DFT (r2SCAN) run on Nb6PtAu (Pm-3) finished: average Nb Bader charge = 0.65 e, average Pt Bader charge = -2.06 e, average Au Bader charge = -1.83 e
DFT (r2SCAN) run on Ti4CoNiAs2 (Pm, monoclinic) finished: number of electrons in occupied 3d states per Ti atom = 3.0, occupied Ti 3d band centre relative to EF = -1.89 eV, number of electrons in occupied 3d states per Co atom = 7.9, occupied Co 3d band centre relative to EF = -2.13 eV, number of electrons in occupied 3d states per Ni atom = 8.8, occupied Ni 3d band centre relative to EF = -2.52 eV
DFT (r2SCAN) run on Ca2Ir3Al (R-3m) finished: compression modulus = 146 GPa
DFT (r2SCAN) run on Mg4IrCu2 (R-3m) finished: real part of the dielectric constant at a wavelength of 633 nm = -3.2, ε2 at 633 nm = 18
DFT (r2SCAN) run on LaPtAu (Pmma, orthorhombic) finished: average La Bader charge = 1.66 e, average Pt Bader charge = -0.97 e, average Au Bader charge = -0.68 e
r²SCAN+rVV10 run on BaPtBiSb (Cmcm, orthorhombic) finished: calculated SOC-corrected band gap = 0.00 eV
DFT (r2SCAN) run on WSb2O6 (Aea2, orthorhombic) finished: average W Bader charge = 3.14 e, average Sb Bader charge = 2.02 e, average O Bader charge = -1.20 e
DFT (r2SCAN) run on Ba2SrCa (Cmmm, orthorhombic) finished: calculated energy band gap = 0.0 eV
DFT (r2SCAN) run on Ca3Rh2Ge7 (Cmmm, orthorhombic) finished: hyperbolic bandwidth = 0.00 eV, interband ε2 averaged over 800–2500 nm = 39
r²SCAN+rVV10 run on C14H12CuN2O8S2 (P-1, triclinic) finished: average volume per atom = 10 Å^3/atom; vs measured: volume 10.02 Å³/atom (100 K, diffraction)
DFT (r2SCAN) run on Ca2ZnMoN4 (Pmn21, orthorhombic) finished: energy above the hull (EAH) = 41 meV atom⁻¹, E_coh = 4.69 eV/atom, density = 4.11 g/cm³
r²SCAN+U run on MgMn2O4 (magnesium manganite) (Cm, monoclinic) finished: density of states effective mass for electrons = 2.9 m₀, conduction band effective density of states Nc at 300 K = 1.2e+20 cm^-3, ΔE to next CB (same spin) = 0.41 eV, hole effective mass mp* = 2.4 m₀, effective hole mass for density of states calculations = 3.5 m₀, effective density of states at the valence band edge at 300 K = 1.7e+20 cm^-3
DFT (r2SCAN) run on Ti3Ni2RhGa3 (P-62m, hexagonal) finished: absorption cross section per particle volume (C_abs/V) for a small sphere immersed in water, 400 to 700 nm = 11 μm²/μm³, absorption cross section per particle volume (C_abs/V) for a small sphere immersed in water, 700 to 1350 nm = 3.7 μm²/μm³
DFT (r2SCAN) run on YPt2In7 (I4/mmm, tetragonal) finished: intraband plasma frequency = 5.55 eV, root-mean-square Fermi velocity = 8.58 ×10⁵ m/s, interconnect figure of merit ρλ = 14.2 ×10⁻¹⁶ Ω m², smallest principal plasma frequency = 4.38 eV, maximum plasma frequency = 6.05 eV, ρ × λ (best axis) = 11.9 ×10⁻¹⁶ Ω m²
DFT (r2SCAN) run on Hf3Nb2B6 (Cmmm) finished: Fermi-level DOS projected onto Hf 5d orbitals (per eV per Hf atom) = 0.40, Fermi-level DOS projected onto Nb 4d orbitals (per eV per Nb atom) = 0.50, Fermi-level DOS projected onto B 2p orbitals (per eV per B atom) = 0.067
DFT (r2SCAN) run on cubic Laves phase DyMn2 (remark: metallic, and in good metals electrons carry most of the heat) finished: B/G = 1.25, longitudinal speed of sound = 3.92 km/s, transverse acoustic velocity = 2.44 km/s, average sound velocity = 2.69 km/s, T_Debye = 296 K, amorphous limit of the lattice thermal conductivity = 0.67 W/m-K